Calculated properties

[DFT (PBEsol)] δ2-molybdenum mononitride, +1.5% biaxial strain in the (0001) plane: volume = 10.0 Å³/atom; vs measured: unstrained MoN (P63mc): volume 10.01 Å³/atom (diffraction)
[PET-OMAD-S (machine-learned potential)] Nb₃B₄ (space group Immm), -3% biaxial strain in the (001) plane: volume = 9.9 Å³/atom; vs measured: unstrained Nb3B4 (Immm): volume 10.97 Å³/atom (diffraction)